DFT results

compound & space group & system & lab value & theory & result \\
\hline
manganese gallium germanide MnGaGe & P4/nmm, #129 & - & saturation moment per atom = 0.5533 μB (4.2 K, saturation magnetization) & r2SCAN & net moment 0.00 μB per atom \\
calcite-type MgCO3 & - & - & - & r²SCAN+rVV10 & net moment 0.00 μB per atom \\
C40 VSi2 & - & - & formation enthalpy = -30 kcal/mol, or -0.434 eV/atom (298 K) & r2SCAN & energy of formation -0.47 eV per atom \\
CdBe2Se3 & Fdd2 & - & - & HSE06 & calculated band gap 3.34 eV \\
calcium magnesium oxide Ca3MgO4 & Cmmm, #65 & - & - & the RPA on formation and cohesion (on r²SCAN's orbitals) & cohesive energy by the RPA 5.09 eV per atom; formation energy by the RPA -3.11 eV per atom \\
Sr2ZnMoO6 & P21/c & - & Sr2ZnMoO6 (I4/m): band gap = 2.7 eV (powder, diffuse reflectance) & DD-r²SCANH with spin-orbit coupling & calculated band gap 4.25 eV \\
C15H8O2NF3 & Cc, #9 & (1 1 -1) facet & - & r²SCAN+rVV10 & surface energy 0.12 J/m² \\
half-Heusler YPtSb & - & - & - & the relaxation of a second structure type (r²SCAN) & calculated functional's gap in the PbFCl-type form 0.00 eV \\